{"formula": "ZnNiTe3O8", "sg": "C2", "xc": "HSE06 hybrid DFT", "calculated least direct gap [eV]": 4.58, "density [g/cm³]": 5.54, "energy above competing phases [meV/atom]": 2}
{"formula": "C₆O₃N₆", "sg": "P6₃/m, hexagonal", "xc": "r²SCAN+rVV10", "calculated least direct gap [eV]": 2.58}
{"formula": "α-germanium", "xc": "HSE06 hybrid DFT", "calculated least direct gap [eV]": 0.77}
{"formula": "Na2Sn2Se3", "sg": "C2/c", "xc": "r²SCAN+rVV10", "calculated least direct gap [eV]": 1.71}
{"formula": "hafnium carbodiimide", "sg": "Pbcn, orthorhombic", "xc": "HSE06 hybrid DFT", "calculated least direct gap [eV]": 3.86, "calculated band gap with spin-orbit coupling [eV]": 3.86}
{"formula": "GdSeI", "sg": "Pmmn, orthorhombic", "xc": "HSE06 hybrid DFT", "calculated least direct gap [eV]": 3.11}
{"formula": "(H₃O)MgZr₂(HSO₄)(SO₄)₅·3H₂O", "sg": "P1, triclinic", "xc": "HSE06 hybrid DFT", "calculated least direct gap [eV]": 5.76}
{"formula": "Cs₂LiLuCl₆", "sg": "Fm3̄m, cubic", "xc": "HSE06 hybrid DFT", "calculated least direct gap [eV]": 6.77, "calculated band gap with spin-orbit coupling [eV]": 6.70, "density [g/cm³]": 3.80, "energy above competing phases [meV/atom]": -2}
{"formula": "sodium monophosphide", "sg": "P2₁2₁2₁, orthorhombic", "xc": "HSE06 hybrid DFT", "calculated least direct gap [eV]": 1.63}
{"formula": "K₄CdAs₂", "sg": "R3̄m, rhombohedral", "xc": "HSE06+D3", "calculated least direct gap [eV]": 1.48, "calculated band gap with spin-orbit coupling [eV]": 1.36, "density [g/cm³]": 2.76, "energy above competing phases [meV/atom]": 19}
{"formula": "Na₄CoO₃", "sg": "Cc, monoclinic", "xc": "HSE06 hybrid DFT", "calculated least direct gap [eV]": 2.82}
{"formula": "Sc2Ge2O7", "sg": "P-1", "xc": "HSE06 hybrid DFT", "calculated least direct gap [eV]": 5.89}
{"formula": "AlRuO₄", "sg": "P2₁/c, monoclinic", "xc": "HSE06 hybrid DFT", "calculated least direct gap [eV]": 1.90, "density [g/cm³]": 5.47, "energy above competing phases [meV/atom]": 50}
{"formula": "monoclinic GaAlO₃", "xc": "HSE06 hybrid DFT", "calculated least direct gap [eV]": 5.25, "experiment": "GaAlO3 (alloy, R-3c): band gap = 6.45 eV (film, XPS energy-loss onset)"}
{"formula": "Na2BeB2O5", "sg": "C2/c", "xc": "HSE06 hybrid DFT", "calculated least direct gap [eV]": 7.01}
{"formula": "tetragonal barium peroxide", "sg": "I4/mmm, tetragonal", "xc": "HSE06 hybrid DFT", "calculated least direct gap [eV]": 3.84}
{"formula": "Zn₃Al₂Te₆", "sg": "R3, rhombohedral", "xc": "HSE06 hybrid DFT", "calculated least direct gap [eV]": 2.44, "calculated band gap with spin-orbit coupling [eV]": 2.20, "density [g/cm³]": 5.00, "energy above competing phases [meV/atom]": 19}
{"formula": "Gd4Al4O11", "sg": "Pm", "xc": "HSE06 hybrid DFT", "calculated least direct gap [eV]": 2.51}
{"formula": "K₂Bi₈Se₁₃", "sg": "C2/m, monoclinic", "xc": "HSE06 hybrid DFT", "calculated least direct gap [eV]": 1.47, "calculated band gap with spin-orbit coupling [eV]": 0.69, "experiment": "K2Bi8Se13 (β, P21/m): band gap = 0.59 eV (298 K)"}
{"formula": "NaCdVO₄", "sg": "Cmcm, orthorhombic", "xc": "HSE06 hybrid DFT", "calculated least direct gap [eV]": 4.70}
{"formula": "ordered AgIn₀.₅Ga₀.₅Te₂", "sg": "I4̄, tetragonal", "xc": "HSE06+D3", "calculated least direct gap [eV]": 1.27, "density [g/cm³]": 6.15, "energy above competing phases [meV/atom]": 2, "experiment": "AgIn0.5Ga0.5Te2 (alloy, I-42d): band gap = 1.16 eV (film, 295 K, optical absorption edge)"}
{"formula": "Hg₃BeSe₄", "sg": "I4̄2m, tetragonal", "xc": "r²SCANh", "calculated least direct gap [eV]": 0.79, "density [g/cm³]": 7.52, "energy above competing phases [meV/atom]": 24}
{"formula": "K₂Hf(BO₃)₂", "sg": "R3̄m, rhombohedral", "xc": "HSE06 hybrid DFT", "calculated least direct gap [eV]": 5.81, "calculated band gap with spin-orbit coupling [eV]": 5.81, "density [g/cm³]": 4.35, "energy above competing phases [meV/atom]": -29}
{"formula": "mercury(II) molybdate", "sg": "C2/c, monoclinic", "xc": "HSE06 hybrid DFT", "calculated least direct gap [eV]": 3.84, "calculated band gap with spin-orbit coupling [eV]": 3.53}
{"formula": "ordered Hg₀.₅Zn₀.₅O", "sg": "R3̄m, rhombohedral", "case": "NM calculation", "xc": "r²SCANh", "calculated least direct gap [eV]": 2.07, "density [g/cm³]": 9.24}
{"formula": "Sn6SiO8", "sg": "P63mc", "xc": "HSE06 hybrid DFT", "calculated least direct gap [eV]": 2.55, "calculated band gap with spin-orbit coupling [eV]": 2.53}
{"formula": "silver copper sulfide", "sg": "Cmcm, orthorhombic", "xc": "HSE06 hybrid DFT", "calculated least direct gap [eV]": 1.20, "density [g/cm³]": 5.86, "energy above competing phases [meV/atom]": -7, "experiment": "density = 6.26 g/cm³ (stromeyerite, calculated from X-ray cell); AgCuS (room-temperature orthorhombic (beta), Cmc21): band gap = 1.25 eV (powder, 300 K, diffuse reflectance)"}
{"formula": "BaCu₂GeS₄", "sg": "P3₁21, trigonal", "xc": "HSEsol", "calculated least direct gap [eV]": 2.52, "calculated band gap with spin-orbit coupling [eV]": 2.48, "density [g/cm³]": 4.58, "energy above competing phases [meV/atom]": -29, "experiment": "band gap = 2.49 eV (UV-vis diffuse reflectance), band gap = 2.47 eV (powder); BaCu2GeS4 (trigonal): density = 4.32 g/cm³ (directly measured, not X-ray)"}
{"formula": "Bi₄As₂S₃", "sg": "P3̄m1, trigonal", "xc": "r²SCAN+rVV10", "calculated least direct gap [eV]": 0.94, "calculated band gap with spin-orbit coupling [eV]": 0.00}
{"formula": "HgCd4Te5", "sg": "I-4", "xc": "HSE06 hybrid DFT", "calculated least direct gap [eV]": 1.23, "experiment": "HgCd4Te5 (alloy, F-43m): band gap = 1.05 eV (300 K, optical transmission)"}
{"formula": "HfSnF₆", "sg": "Fm3̄m, cubic", "xc": "r²SCAN0", "calculated least direct gap [eV]": 6.76, "density [g/cm³]": 4.02, "energy above competing phases [meV/atom]": 84}
{"formula": "Na3TlAg2O6", "sg": "C2/m", "xc": "HSE06 hybrid DFT", "calculated least direct gap [eV]": 2.29}